Simulation summary

## gallium(II) chloride(001) surface (space group Pnna), film 4.7 angstroms in thickness
DFT-PBE results
theoretical bandgap energy: 4.1 eV

## Al₃Ga₂N₆Sc (space group C2/m)
PBE0 results
theoretical bandgap energy: 4.9 eV

## PtAl (space group P4/mmm), (110) surface, 6.8 Å film
DFT-PBEsol results
theoretical bandgap energy: 0.0 eV
expt.: bulk PtAl (P213): band gap = 0 eV (a metal, no gap)

## Cd₅S₃Te₂(100) surface (space group I4̄m2), film 4.4 angstroms in thickness
DFT-PBE results
theoretical bandgap energy: 1.4 eV
expt.: CdS0.6Te0.4 (alloy): optical gap = 1.54 eV (film, direct allowed transition, Tauc plot)

## Ba₂HfS₆Zr (space group P2₁/c)
rSCAN results
theoretical bandgap energy: 1.4 eV

## Bi₂SSeTe, freestanding sheet
hybrid DFT (HSE06) results
theoretical bandgap energy: 1.5 eV

## InGa2Al2Sb5 (space group Cm)
HSE06@PBE results
theoretical bandgap energy: 0.8 eV

## Pd₂Zn(010) surface (space group Pnma), film 6.3 angstroms in thickness
revPBE results
theoretical bandgap energy: 0.0 eV

## CdCl₄Mg (space group P2/c), freestanding sheet, 2-layer
DFT (LDA) results
theoretical bandgap energy: 3.9 eV

## GaNb₂Rh(110) surface (space group Pmmm), film 11.6 angstroms in thickness
DFT-PBE results
theoretical bandgap energy: 0.0 eV

## Ta2O5 (space group Cmmm), (010) surface, 19.7 Å film
vdW-DF2 results
theoretical bandgap energy: 0.9 eV
expt.: bulk Ta2O5 (phase not stated): band gap = 4.0 eV

## Al₅As₈Ga₃ (space group Cm)
hybrid DFT (HSE06) results
theoretical bandgap energy: 1.9 eV

## InN₆Sc₅(100) surface (space group C2/m), film 9.6 angstroms in thickness
TPSS results
theoretical bandgap energy: 0.7 eV

## bismuth(III) telluride (space group R3̄m), freestanding sheet, 3-layer
HSE06@PBE results
theoretical bandgap energy: 0.7 eV
expt.: Bi2Te3 (R-3m): band gap = 0.5 eV (film, 1 layer, In situ ARPES)

## Lu4Ag2LiCuS8 (space group Cm)
mBJ results
theoretical bandgap energy: 2.5 eV

## NaSbSn(101̄0) surface (space group P6₃mc), film 7.5 angstroms in thickness
hybrid DFT (HSE06) results
theoretical bandgap energy: 0.0 eV